compound, space group, system, functional, remark, static permittivity, lab value
MgS, "P6₃mc, #186", under 1.5 GPa, PBEsol, -, 6.5, "MgS (rock salt, Fm-3m) at ambient pressure: static permittivity = 11"
AlB2N3, P63mc, -, LDA, -, 8.8, -
greenockite (CdS), -, +1% uniaxial strain parallel to [112̄0], PBEsol, doubtful, 9.6, "unstrained CdS (hexagonal, P63mc): static permittivity = 8.9 (single crystal)"
YScGaN₃, "P3m1, #156", ε_biax = -2% in the (0001) plane, PBE, -, 49.8, -
tetragonal BiOCl, "P4/nmm, #129", +1% uniaxial strain parallel to [001], PBE+D3(BJ), -, 39.9, -
magnesite (MgCO₃), "R3̄c, #167", -, PBE, -, 7.0, "static permittivity = 8.1 (291 K, at 200 kHz)"
InP, -, -, PBEsol, doubtful, 15.3, "static permittivity = 12.61 (zincblende, from oscillator fit, infrared reflectance)"
rutile GeO₂, "P4₂/mnm, #136", -, LDA, -, 12.9, "static permittivity = 14.5 (single crystal, in the basal plane, infrared reflectance)"
Sr₂LaTaO₆, "R3̄, #148", -, PBEsol, -, 41.9, "Sr(La0.5Ta0.5)O3 (alloy, P21/c): static permittivity = 27.1 (ceramic, at 8.4 GHz)"
Au2BrCl, I41md, -, r²SCAN+D3(BJ)-ATM, -, 5.4, -
Ba₂AgInO₄, "P4/mmm, #123", -, PBE, -, 30.7, -
LiBPbO₄, "I4̄, #82", -, PBEsol, -, 11.2, -
Ruddlesden-Popper Ba₂ZrO₄, "I4/mmm, #139", -, PBEsol, -, 36.1, -
BeBr₂, "Ibam, #72", "uniaxial strain ∥ [001]: -3.6%, transverse dimensions constant", PBE+D3(BJ), -, 4.1, -
hexagonal La2O3, P-3m1, -1.5% biaxial strain in the (11-20) plane, PBEsol, -, 24.9, "unstrained La2O3 (hexagonal, P-3m1): static permittivity = 30"
alpha-quartz SiO₂, "P3₂21, #154", ε_biax = +3.6% in the (0001) plane, PBEsol, -, 4.5, "unstrained SiO2 (hexagonal, P3121): static permittivity = 4.5 (at 1 MHz)"
Mg4CdZnO6, P2/m, at 8 GPa, PBEsol, -, 13.4, -
wurtzite AlP, "P6₃mc, #186", ε_biax = +2% in the (0001) plane, PBEsol, -, 10.9, unstrained AlP (F-43m): static permittivity = 9.8 (compilation)
HAlO₂, "Pmn2₁, #31", -, PBEsol, -, 12.2, -
Ge₅SiN₈, "I4̄, #82", -, LDA, -, 11.2, -
Cu₂GaAlO₄, "P3̄m1, #164", -, PBEsol, -, 10.0, -
rhombohedral GaF₃, -, lattice fixed to that of AlF₃, PBE, -, 6.7, -
HfSiO₄, "Cmmm, #65", -, PBE, -, 24.9, HfSiO4 (amorphous): static permittivity = 11
CdAl₂HfO₆, "P3̄m1, #164", ε_biax = -1.5% in the (0001) plane, PBE, -, 14.2, -